Benchmark for Heusler GdPd2In

Lattice constant a: experiment: 6.756 Å (diffraction) | calculated: PBEsol 6.73 Å
Volume: experiment: 19.27 Å³/atom (diffraction) | calculated: PBEsol 19.05 Å³/atom; PBE 20.1 Å³/atom; r²SCAN 19.6 Å³/atom; BEEF-vdW 20.59 Å³/atom; HSE06 19.8 Å³/atom; optB88-vdW+U 19.98 Å³/atom; PET-OMat-S (machine-learned potential) 20.11 Å³/atom